Computed values

SmRu$_{2}$Si$_{2}$ in #139 by DFT (LDA) -> modulus of rigidity (G) 86 GPa, Young's modulus of elasticity 220 GPa
Cr$_{2}$O$_{3}$ in #167 by DFT (r2SCAN) -> modulus of rigidity (G) 118 GPa, Young's modulus of elasticity 304 GPa [observed: shear modulus 129 GPa, Young's modulus 276 GPa (probably elevated)]
Ba2CaZn2 in I4/mmm by DFT (r2SCAN) -> modulus of rigidity (G) 11 GPa, Young's modulus of elasticity 27 GPa
In$_{4}$Nb$_{3}$O$_{6}$ in #187 by r2SCAN+rVV10 -> modulus of rigidity (G) 60 GPa, Young's modulus of elasticity 154 GPa
TaNi$_{2}$Cu in #12 by DFT (r2SCAN) -> modulus of rigidity (G) 72 GPa, Young's modulus of elasticity 193 GPa
CsRbSc$_{4}$Hf$_{4}$N$_{10}$ in #10 by DFT (r2SCAN) -> modulus of rigidity (G) 99 GPa, Young's modulus of elasticity 246 GPa
Ta$_{2}$ReC$_{2}$ in #139 by DFT-PBEsol -> modulus of rigidity (G) 200 GPa, Young's modulus of elasticity 499 GPa
Mg$_{2}$Ta$_{2}$Mo$_{3}$N$_{8}$ in #63 by DFT (r2SCAN) -> modulus of rigidity (G) 198 GPa, Young's modulus of elasticity 476 GPa
NbInGa6Sb8 in F-43m by r2SCAN+rVV10 -> modulus of rigidity (G) 27 GPa, Young's modulus of elasticity 69 GPa
ScAlO$_{3}$ in #194 by DFT (r2SCAN) -> modulus of rigidity (G) 110 GPa, Young's modulus of elasticity 281 GPa [observed: ScAlO3 (perovskite, Pnma): shear modulus 140 GPa (isotropic aggregate value)]
La$_{3}$Bi$_{5}$O$_{8}$I$_{4}$Cl$_{4}$ in #35 by r2SCAN+rVV10 -> modulus of rigidity (G) 27 GPa, Young's modulus of elasticity 66 GPa
Bi4W2TeO15 in C2/c by r2SCAN+U -> modulus of rigidity (G) 48 GPa, Young's modulus of elasticity 120 GPa
BaAc2ThGeS3 in P4/mmm by DFT (r2SCAN) -> modulus of rigidity (G) 38 GPa, Young's modulus of elasticity 97 GPa
RuRh$_{4}$Pd$_{2}$ in #166 by DFT-PBEsol -> modulus of rigidity (G) 127 GPa, Young's modulus of elasticity 331 GPa
Si39C41 in P-42m by DFT (r2SCAN) -> modulus of rigidity (G) 205 GPa, Young's modulus of elasticity 475 GPa
ZrTc$_{4}$Ge$_{2}$ in #136 by DFT (r2SCAN) -> modulus of rigidity (G) 65 GPa, Young's modulus of elasticity 178 GPa
ZrW$_{4}$Al in #129 by DFT (r2SCAN) -> modulus of rigidity (G) 82 GPa, Young's modulus of elasticity 216 GPa
RbInW$_{2}$O$_{8}$ in #15 by DFT (r2SCAN) -> modulus of rigidity (G) 37 GPa, Young's modulus of elasticity 96 GPa
Sc2O2(SeO3) in P21/c by DFT (r2SCAN) -> modulus of rigidity (G) 53 GPa, Young's modulus of elasticity 133 GPa
CsNb$_{3}$O$_{7}$ in #62 by DFT (r2SCAN) -> modulus of rigidity (G) 28 GPa, Young's modulus of elasticity 70 GPa
Be$_{3}$TeSe$_{2}$ in #156 by r2SCAN+rVV10 -> modulus of rigidity (G) 51 GPa, Young's modulus of elasticity 124 GPa
K2HgGeSe4 in I-42m by r2SCAN+rVV10 -> modulus of rigidity (G) 14 GPa, Young's modulus of elasticity 37 GPa
MgHf$_{3}$B$_{8}$ in #191 by DFT (r2SCAN) -> modulus of rigidity (G) 223 GPa, Young's modulus of elasticity 505 GPa
ZrReSi in #189 by DFT (r2SCAN) -> modulus of rigidity (G) 139 GPa, Young's modulus of elasticity 345 GPa
AgPd$_{7}$O$_{12}$ in #10 by DFT (r2SCAN) -> modulus of rigidity (G) 52 GPa, Young's modulus of elasticity 143 GPa
InAlSb$_{2}$ in #33 by r2SCAN+rVV10 -> modulus of rigidity (G) 27 GPa, Young's modulus of elasticity 68 GPa
HfFe6Ga6 in Immm by DFT (r2SCAN) -> modulus of rigidity (G) 77 GPa, Young's modulus of elasticity 195 GPa
MgAlSbSe in #29 by r2SCAN+rVV10 -> modulus of rigidity (G) 22 GPa, Young's modulus of elasticity 59 GPa
BaThO$_{3}$ in #62 by DFT (r2SCAN) -> modulus of rigidity (G) 52 GPa, Young's modulus of elasticity 136 GPa
Ca$_{4}$YO$_{5}$ in #139 by DFT (r2SCAN) -> modulus of rigidity (G) 86 GPa, Young's modulus of elasticity 210 GPa
Cu$_{2}$MgGeSe$_{4}$ in #121 by DFT (r2SCAN) -> modulus of rigidity (G) 25 GPa, Young's modulus of elasticity 66 GPa
LiFe7Co16Sn7P in R3m by DFT (r2SCAN) -> modulus of rigidity (G) 79 GPa, Young's modulus of elasticity 206 GPa